Crystal, Symmetry, Functional, Remark, Result, observed
gamma-Sr2GeSe4, -, GW (G0W0 from r2SCAN), -, theoretical least direct gap 3.33 eV; quasiparticle weight at valence top 0.77; quasiparticle weight at conduction bottom 0.80; theoretical band gap with spin-orbit coupling 3.23 eV; theoretical least direct gap with spin-orbit coupling 3.30 eV, band gap = 2.0 eV (optical)
TiNbVMo, "F-43m, cubic", r2SCAN meta-GGA, -, mean Bader charge (Ti) 1.07 e; mean Bader charge (Nb) 0.10 e; mean Bader charge (V) 0.20 e; mean Bader charge (Mo) -1.37 e, -
C18H38N4O8, "P-1, triclinic", r2SCAN+rVV10, -, energy of formation -0.44 eV/atom, -
Cs3BaCa2Cl9, "P-3m1, trigonal", r2SCAN+rVV10 shifted to the HSE06 gap, -, onset of direct absorption at 1 per μm 6.70 eV; theoretical onset above band gap 0.24 eV; onset of direct absorption at 10 per μm 7.19 eV; direct absorption at 589 nm 0.00 per μm; efficiency of an ideal solar cell 0.5 μm thick by direct absorption 0.0 %, -
UIr2Ge2, "P4/nmm, tetragonal", r2SCAN meta-GGA, -, interband ε2 (0.5 eV) 65; interband ε2 (0.75 eV) 56; interband ε2 (1 eV) 37; interband ε2 (1.25 eV) 21; interband ε2 (1.5 eV) 21; interband ε2 (2 eV) 17, -
FeNbSe3, P21/m, r2SCAN+rVV10, -, resistivity times mean free path along worst axis 702 ×10⁻¹⁶ Ω m², -
MgPd9Ga2, "P4/mmm, tetragonal", r2SCAN meta-GGA, "metallic, and in good metals electrons carry most of the heat", bulk over shear modulus 4.06; longitudinal sound speed 4.56 km/s; transverse sound speed 1.96 km/s; mean sound speed 2.22 km/s; Debye temperature 269 K; minimum lattice thermal conductivity 0.78 W/(m K), -
La2ZnMnO6, "P2_1/c, monoclinic", HSE06 hybrid DFT, -, theoretical least direct gap 3.56 eV, -